TaNbRu2 [P4/mmm] / r2SCAN meta-GGA / lattice parameter along the a axis 3.053 Å / unit cell dimension c 6.806 Å / theoretical density 12.46 g cm⁻³ / average nearest-neighbor distance 2.708 Å
AlBP2 [R3m], -0.8% uniaxial strain along [0001] / GGA-PBEsol / average volume per atom 15.7 Å3/atom
hexagonal La2O3 / DFT-LDA / calculated Eg (direct) 3.803 eV; vs measured: La2O3 (C-form, Ia-3): optical gap 5.6 eV (film, onset of strong absorption, UV absorption edge)
Se1 Te1 Zn2 [P-4m2, No. 115], under biaxial strain of -2.4% in the (001) plane / GGA-PBEsol / bulk modulus 63 GPa
hexagonal Na3Sb [P63/mmc, No. 194], under biaxial strain of +1% in the (0001) plane / PET-OMat-S (machine-learned potential) / average volume per atom 30.5 Å3/atom; vs measured: unstrained Na3Sb (P63/mmc): volume 29.48 Å³/atom (diffraction)
InAl2P2N [I-4m2] / PET-OMAD-S (machine-learned potential) / elastic stiffness constant C11 167.1 GPa / elastic stiffness constant C12 62.98 GPa / elastic stiffness constant C13 81.88 GPa / elastic stiffness constant C33 100.6 GPa / elastic stiffness constant C44 -18.34 GPa
O4 Si1 Sn1 [Cmmm, No. 65] / GGA-PBE / hole eff. mass (directional harmonic avg.) 1.409 m₀
NaTl-type NaIn, under biaxial strain of -1.2% in the (001) plane / GGA-PBEsol / ρ(300 K) 25.0 uOhm cm
Au1 Bi1 Ca1 [F-43m, No. 216] / GGA-PBEsol / νH 0.293 / longitudinal acoustic velocity (polycrystalline average) 3.251 km s⁻¹ / shear sound speed (polycrystalline) 1.759 km s⁻¹ / elastic-constant Debye temperature TD 195.3 K
B2 RuAl, +3% shear, axes [110] and [001] / PET-OMat-S (machine-learned potential) / lowest q = 0 optical phonon frequency ν_opt (minus sign if imaginary) 284.8 cm^-1
beta1-Ni3Si / DFT-LDA (remark: without LO-TO splitting) / highest optical phonon frequency at Γ 349 cm^-1
Rb [Im-3m, No. 229] / SevenNet-0 (machine-learned potential) / average volume per atom 102.1 Å3/atom; vs measured: volume 88.70 Å³/atom (90 K, diffraction)
Nb, at 5 GPa / r2SCAN meta-GGA / average DOS within approximately ±0.2 eV of the Fermi level 1.398 states/eV per atom / avg. Fermi velocity vF 6.050 10⁵ m/s / free-carrier plasma energy averaged over all directions 9.542 eV / directionally averaged resistivity–mean free path product 3.879 10⁻¹⁶ Ω m²; vs measured: Nb (Im-3m) at ambient pressure: plasma energy 7.21 eV (from infrared Drude fit, optical), product of resistivity and mean free path 3.72 10⁻¹⁶ Ω m² (the material constant of Mayadas et al.)
GaB3P4 [P-43m] / GGA-PBE / effective mass of electrons 0.25 m₀
Ir, at 12 GPa / r2SCAN meta-GGA / average DOS within approximately ±0.2 eV of the Fermi level 0.849 states/eV per atom / avg. Fermi velocity vF 8.416 10⁵ m/s
Ga2 Y1 [P6/mmm, No. 191] / PET-OMAD-S (machine-learned potential) / average volume per atom 20.2 Å3/atom; vs measured: volume 21.10 Å³/atom (diffraction)
P1 Ta1 [P63/mmc, No. 194] / r2SCAN meta-GGA / average DOS within approximately ±0.2 eV of the Fermi level 0.357 states/eV per atom / free-carrier plasma energy averaged over all directions 3.533 eV / intraband plasma frequency ωp (E ∥ ab) 3.540 eV / Drude ħω_p (c-axis component) 3.518 eV / directionally averaged resistivity–mean free path product 18.50 10⁻¹⁶ Ω m² / resistivity–mean free path product in the basal plane 18.08 10⁻¹⁶ Ω m²
AgGaTe2 [I-42d] / DFT-LDA / calculated Eg 0.28 eV; vs measured: band gap 1.32 eV (chalcopyrite, 300 K)
zinc-blende AlAs [F-43m], +3% uniaxial strain along [001] / PBE0 / calculated Eg 2.68 eV; vs measured: unstrained AlAs (F-43m): band gap 2.16 eV
Al1 Cu1 [P63/mmc, No. 194] / GGA-PBE / average volume per atom 13.7 Å3/atom; vs measured: Al1 Cu1 (C2/m): volume 14.03 Å³/atom (diffraction)
Au1 Sc1 [R-3m, No. 166] / DFT-LDA / average DOS within approximately ±0.4 eV of the Fermi level 0.832 states/eV per atom
zinc-blende ZnS, +2% axial strain in the [110] direction / r2SCAN meta-GGA / effective mass of electrons 0.19 m₀; vs measured: unstrained ZnS (zincblende, F-43m): electron mass 0.34 m_e (average mass at zone centre)
K1 S2 Ti1 [P-3m1, No. 164] / GGA-PBEsol / elastic-constant Debye temperature TD 421.8 K
Ag1 Al3 [I4/mmm, No. 139] / GGA-PBE / average DOS within approximately ±0.2 eV of the Fermi level 0.322 states/eV per atom / avg. Fermi velocity vF 13.70 10⁵ m/s
Ni1 Sb1 Sc1 [F-43m, No. 216], in the ScPdSb lattice / GGA-PBEsol / magnetization M 0.00 μ_B/atom
α-B6O / PET-OMat-S (machine-learned potential) / lattice thermal conductivity (κxx + κyy + κzz)/3 at 300 K 207.8 W/(m K) / phonon thermal conductivity perpendicular to the c-axis at 300 K 217.6 W/(m K) / lattice contribution to the c-axis thermal conductivity at 300 K 188.0 W/(m K) / isotropic average of the lattice thermal conductivity tensor at 300 K in the absence of isotopic disorder 241.3 W/(m K)
antifluorite Na2Te / GGA-PBEsol / average volume per atom 31.8 Å3/atom; vs measured: volume 32.42 Å³/atom (diffraction)
Ga1 H1 Si1 Sr1 [P3m1, No. 156] / GW (G₀W₀@PBEsol) / calculated Eg 0.71 eV
C2 Si1 Zr1 [R3m, No. 160] / GGA-PBEsol (remark: without LO-TO splitting) / highest optical phonon frequency at Γ 765 cm^-1
Te1 Zn1 [R3m, No. 160] / GW (G₀W₀@PBE) (remark: doubtful: differences from other cells or methods may come from unequal k-meshes, smearings or other settings) / calculated Eg 2.16 eV; vs measured: Te1 Zn1 (cubic, F-43m): band gap 2.2 eV (298 K)
Hf1 O1 S1 [P213, No. 198] / GGA-PBEsol / hole eff. mass (directional harmonic avg.) 0.583 m₀ / Hill-averaged shear modulus GH 61.75 GPa / isotropic Young's modulus in the Voigt–Reuss–Hill (VRH) scheme 163.4 GPa / elastic stiffness constant C11 232.5 GPa / elastic stiffness constant C12 115.1 GPa
Cu1 Ir1 [P4/mmm, No. 123] / GGA-PBE / average DOS within approximately ±0.2 eV of the Fermi level 1.570 states/eV per atom / avg. Fermi velocity vF 3.376 10⁵ m/s